First-principles data

MACE-MPA-0 (machine-learned potential) predicts that MoWGe2Si2 (space group Aem2) (2 + 2 superlattice) has a ΔEf of -0.22 eV atom⁻¹.

SevenNet-0 (machine-learned potential) gives Mg2ZnCuO4 (space group P-6m2) (2 + 2 superlattice) a V/N of 11.4 Å³/atom.

PBEsol gives YAuGe (space group P63mc) (remark: doubtful) a DOS within ~0.4 eV of EF of 0.213 states/eV per atom.

HSE06@PBE predicts that LaTeF (space group P63mc) has a calculated band gap of 2.59 eV.

PBEsol predicts that ordered Mg0.25Cd0.25Hg0.5Te (space group Pc) (m/n superlattice, m = 2, n = 2) has a V/N of 34.3 Å³/atom.

r²SCAN gives ordered Ga0.75Al0.25P0.5Sb0.25As0.25 (space group Pm) (m/n superlattice, m = 2, n = 2) a mean nearest-neighbour (NN) distance of antimony for a coordination number of 4 of 2.586 Å and a mean nearest-neighbour (NN) distance of arsenic for a coordination number of 4 of 2.455 Å.

PBE+D3(BJ) predicts that a freestanding sheet of GaS (bilayer, parallel stacking, S over S) has an interlayer binding energy Eb of the two sheets of 0.187 J/m2.

MACE-MPA-0 (machine-learned potential) predicts that ordered Hf0.5Zr0.5VSiGe (space group Pmm2) (m/n superlattice, m = 1, n = 1) (remark: doubtful: it relaxed to a cell whose proportions differ from the given one's by over 8%) has a bulk modulus B0 of 112 GPa.

r²SCAN predicts that ordered Cs0.5Rb0.5Br (space group P4/mmm) (m/n superlattice, m = 4, n = 4) has a V/N of 37.8 Å³/atom.

PBE+D3(BJ) predicts that a freestanding sheet of BiSbTe3 (180°-twisted bilayer with Te directly above non-interfacial Te) has an ionisation energy of 4.82 eV.

RPBE gives ordered In0.5Al0.5As (space group R3m) an average electron effective mass of 0.04 m0.

In experiments on Fe0.333Co0.333Ni0.333 (alloy, Fm-3m), the saturation moment per atom is 1.702 μB (5 K, SQUID magnetometry). PBE gives FeCoNi (space group I4mm) a net spin moment of 1.63 μ_B/atom.

PBE predicts that ordered InP0.5Sb0.25As0.25 (space group P-4m2) (m/n superlattice, m = 1, n = 1) (remark: doubtful) has a G_Hill of 22.11 GPa, a VRH-averaged elastic modulus E of 57.72 GPa, an elastic stiffness constant C11 of 76.55 GPa, an elastic stiffness constant C12 of 33.69 GPa, an elastic stiffness constant C13 of 37.79 GPa and an elastic stiffness constant C33 of 72.50 GPa.

PBE gives TiNbRu4Al2 (space group P4/mmm) (1 + 1 superlattice) a density of 8.577 g/cm3, an average nearest-neighbor distance of 2.646 Å, an a-axis length of 3.089 Å, a unit cell dimension c of 12.16 Å, a mean nearest-neighbour (NN) distance of niobium for a coordination number of 8 of 2.682 Å and a mean nearest-neighbour (NN) distance of titanium for a coordination number of 8 of 2.666 Å.

PBE+D3(BJ) predicts that ordered Cd0.5Zn0.5S0.5Se0.5 (space group R3m) has a ΔEf of -0.67 eV atom⁻¹.

PBE+D3(BJ) predicts that a freestanding sheet of TlGaSeTe (180°-twisted bilayer, Te-on-Ga stacking) (remark: doubtful) has a workfunction of 4.52 eV.

r²SCAN gives KLaHfTiO6 (space group Pm) (m/n superlattice, m = 1, n = 1) (remark: doubtful: it includes the strain energy of another functional's geometry) a ΔEf of -3.43 eV atom⁻¹.

PET-OMAD-S (machine-learned potential) predicts that CsKPtC2 (space group P2/m) (m/n superlattice, m = 1, n = 1) has a G_Hill of 16.10 GPa, a VRH-averaged elastic modulus E of 42.50 GPa, a ν_VRH of 0.320, an isotropic aggregate VP of 3.486 km/s, a S-wave velocity of the polycrystalline material of 1.794 km/s and a θD from elastic constants of 202.0 K.

LDA predicts that a sheet of ScSbSe2Te (two layers, turned 180°, Te over Se) (remark: doubtful) has an ionisation energy of 4.23 eV.

PBE gives Al2VSbO8 (space group P3m1) (m/n superlattice, m = 2, n = 2) a V/N of 22.8 Å³/atom.

LDA predicts that a sheet of ZrSSe (two layers, turned 180°, Se over Zr) has an electron affinity (EA) of 5.44 eV.

PBE+D3(BJ) predicts that ZrSnSe2S2 (space group P3m1) (m/n superlattice, m = 4, n = 4) has a V/N of 23.7 Å³/atom.

LDA predicts that a freestanding sheet of PbBr2 (remark: doubtful: it includes the strain energy of another functional's geometry) has a ΔEf of -1.08 eV atom⁻¹.

r²SCAN predicts that Ta2HfNbV2C4 (space group Pc) (m/n superlattice, m = 2, n = 2) has a density of 10.64 g/cm3, an average nearest-neighbor distance of 2.141 Å, an a-axis length of 7.499 Å, a unit-cell parameter b of 6.227 Å, a unit cell dimension c of 5.391 Å and a lattice parameter β (conventional cell) of 103.8 deg.